At the HSE12s level, Co_{Ag} in orthorhombic AgCu2PS4 in Pmn21, no. 31 (1 out of 4) shows a theoretical largest E_g near the Fermi energy of 1.976 eV, a theoretical E_gap (HOMO-LUMO) of 1.976 eV, a net magnetic moment of the simulation cell (spin only) of 2 μB and a largest local magnetic moment (spin contribution) of 1.905 μB.

According to PET-OMat-S+D3(BJ) (machine-learned potential), orthorhombic Rb2CuTaSe4 in Fddd, no. 70 has a cell volume per atom of 29.8 Å³ per atom. Experimentally, Rb2CuTaSe4 (Fddd) has a volume of 31.01 Å³/atom (diffraction).

At the r2SCAN+SOC level, the (0001) hexagonal Ir surface in P63/mmc, no. 194 (film 15.5 angstroms in thickness) shows a work function of 5.63 eV. In the lab, Ir (A1 (fcc), Fm-3m) shows a work function of 5.03 eV (thermionic emission).

At the r2SCAN0 level, wurtz-stannite Cu2HgSiS4 shows a theoretical bandgap of 2.58 eV.

At the r2SCAN level, the (100) monoclinic Ca2Hf3O8 surface in C2/m, no. 12 (film 10.5 angstroms in thickness) shows an ionization potential of 4.40 eV.

According to PBEsol, the (010) surface of CsAu2P in Cmcm (7.2 Å film) has an ionization potential of 3.33 eV.

At the SevenNet-l3i5 (machine-learned potential) level, orthorhombic Hf3Co2PtGe3 in Amm2, no. 38 (remark: doubtful: the cell and its end members may not have kept one structure) shows a mixing energy relative to HfPtGe and HfCoGe in the P-62m structure of -13.42 meV atom⁻¹.

At the PBEsol level, Cd6ZnHg3Se2Te8 in Pm shows an average distance between Hg and its 4 nearest neighbours of 2.804 angstrom and an average distance between Zn and its 4 nearest neighbours of 2.660 angstrom.

At the HSE06 level, orthorhombic MgZnHg2STe3 in Amm2, no. 38 shows an E_form of -0.50 eV/atom.

According to PBEsol, a neutral Al-on-Rh antisite in Mg2RhAl3 in P63/mmc (36-atom cell) has an electronic density of states near the Fermi level (within about 0.4 eV) of 0.342 states/eV per atom.

According to PBEsol, the (11-20) rhombohedral LaNi2Ga surface in R-3m, no. 166 (film 12.4 angstroms in thickness) has a γ_surf of 1.43 J/m².

At the r2SCAN level, trigonal Ce2O2S in P-3m1, no. 164 shows an electronic density of states near the Fermi level (within about 0.2 eV) of 2.296 states/eV per atom, an electron spin polarization in an energy window around E_F of 95.77 % and a largest local magnetic moment (spin contribution) of 0.795 μB.

At the PBEsol level, trigonal Rh2In2Sn in P-3m1, no. 164 (remark: without LO-TO splitting) shows a highest Γ-point phonon frequency of 200 cm-1.

At the PBE0@PBE level, the (110) cubic CdSe surface in F-43m, no. 216 (film 8.6 angstroms in thickness) shows an electron affinity (EA) of 3.82 eV. In the lab, CdSe (P63mc) shows an electron affinity of 4.87 eV (photoemission ionisation energy minus band gap).

At the r2SCAN level, Fe substituting for Ta in a sheet of HfTaS3Se (1 in 6) shows a substitutional energy of 2.13 eV.

At the PBEsol level, Pt substituting for Mg (6-fold site) in Mg2TiO4 in P4122 (1 in 8) shows a substitutional energy of 6.72 eV.